DFT results

| compound | space group | system | method | theoretical minimum direct energy gap [eV] | expt. |
|---|---|---|---|---|---|
| orthorhombic Ge2N2O | Cmc21, No. 36 | - | DFT-LDA | 2.930 | - |
| orthorhombic ordered Sn0.5Si0.5O2 | Cmmm, No. 65 | at 8 GPa | GW (G0W0 from PBE) | 4.260 | - |
| PbSnSSe | R3m | -2% biaxial strain in the (0001) plane | optB88-vdW | 0.294 | - |
| nitratine (NaNO3) | R-3c | -2% biaxial strain in the (0001) plane | GGA-PBE | 3.278 | - |
| cubic PtRbCsCl6 | F-43m, No. 216 | at 6 GPa | GLLB-SC | 2.740 | - |
| HfNBr | - | two-dimensional structure | GGA-PBE | 2.380 | - |
| trigonal ordered Si0.5Ge0.5 | P3m1, No. 156 | at 1 GPa | HSE | 1.161 | - |
| calcite-type AlBO3 | R-3c, No. 167 | - | vdW-DF-C09 | 5.889 | - |
| half-Heusler PtYSb | - | (001)-plane biaxial strain: +1% | HSE | 0.859 | unstrained PtYSb (F-43m): band gap = 0.16 eV (high-temperature resistivity) |
| trigonal Sc2Ge2Te5 | P-3m1, No. 164 | - | HSE03 | 0.962 | - |
| SnS2 | - | sheet, +2% biaxial strain in its plane | HSEsol | 2.636 | - |
| tetragonal ordered Ba0.5Ca0.5HfO3 | P4/mmm, No. 123 | - | GGA-PBEsol | 3.948 | - |